First-principles data

crystal, space group, system, method, result, lab value
hexagonal TiNbN2, P-6m2, -, DFT-PBEsol, density 6.941 g/cm³; mean distance to the nearest neighbour 2.164 Å; lattice constant a 2.906 Å; lattice constant c 5.520 Å; mean distance from the Ti site to its 6 nearest neighbours 2.156 Å, -
GaAl2AsN4, I-42m, -, DFT-PBEsol, density 4.451 g/cm³; mean distance to the nearest neighbour 1.947 Å; lattice constant a 4.566 Å; lattice constant c 9.114 Å; mean distance from the As site to its 4 nearest neighbours 2.148 Å, -
tetragonal HfTiC2, P4/mmm, -, DFT-PBEsol, density 9.315 g/cm³; mean distance to the nearest neighbour 2.229 Å; mean distance from Ti to its 6 nearest neighbours 2.235 Å; mean distance from Hf to its 6 nearest neighbours 2.235 Å, -
tetragonal MoRhCo2, P4/mmm, -, DFT-PBEsol, density 10.87 g/cm³; mean distance to the nearest neighbour 2.567 Å; lattice constant a 3.673 Å; lattice constant c 3.586 Å; mean distance from the Mo site to its 12 nearest neighbours 2.577 Å, -
trigonal Ru2Pt, P-3m1, -, DFT-PBEsol, density 15.78 g/cm³; mean distance to the nearest neighbour 2.609 Å; lattice constant a 2.696 Å; lattice constant c 6.643 Å; mean distance from the Pt site to its 12 nearest neighbours 2.737 Å, -
cubic V3Si, -, -, DFT-PBEsol, density 5.977 g/cm³; mean distance to the nearest neighbour 2.393 Å; lattice constant a 4.650 Å; mean distance from the Si site to its 12 nearest neighbours 2.599 Å, "density 5.67 g/cm³ (A15, fast-neutron irradiated, hydrostatic weighing), a = 4.712 Å"
HfMoN2, P-6m2, -, DFT-PBEsol, density 11.88 g/cm³; mean distance to the nearest neighbour 2.180 Å; lattice constant a 2.975 Å; lattice constant c 5.514 Å; mean distance from the Mo site to its 6 nearest neighbours 2.156 Å, -
alpha-Sn, -, "ε_[110] = -1.6%, uniaxial", DFT (r2SCAN), density 5.611 g/cm³; mean distance to the nearest neighbour 2.831 Å; shortest distance from Sn to its first shell of neighbours 2.831 Å; longest distance from Sn to its first shell of neighbours 2.842 Å; mean transverse strain 0.403 %, "unstrained Sn (grey tin, Fd-3m): density 5.75 g/cm³ (293 K)"
body-centered cubic Li, -, ε_biax = -1.6% in the (001) plane, DFT-PBEsol, density 0.570 g/cm³; mean distance to the nearest neighbour 2.975 Å; shortest distance from Li to its first shell of neighbours 2.975 Å; longest distance from Li to its first shell of neighbours 2.975 Å; strain normal to the (001) plane 3.182 %, "unstrained Li (Im-3m): density 0.5326 g/cm³ (single crystal, 298 K)"
tetragonal PbFBr, P4/nmm, -, DFT-PBEsol, density 7.847 g/cm³; mean distance to the nearest neighbour 2.748 Å; lattice constant a 4.145 Å; lattice constant c 7.540 Å; mean distance from the Pb site to its 4 nearest neighbours 2.539 Å, "a = 4.188, c = 7.605 Å (tetragonal)"
rock salt NaH, -, -, DFT-PBEsol, density 1.449 g/cm³; mean distance to the nearest neighbour 2.396 Å; lattice constant a 4.792 Å; mean distance from the Na site to its 6 nearest neighbours 2.396 Å, "density 1.364 g/cm³, a = 4.88 Å (diffraction)"
rock salt SrSe, Fm-3m, -, DFT-PBEsol, density 4.624 g/cm³; mean distance to the nearest neighbour 3.104 Å; lattice constant a 6.209 Å; mean distance from the Se site to its 6 nearest neighbours 3.104 Å, "density 4.54 g/cm³, a = 6.246 Å (rock salt)"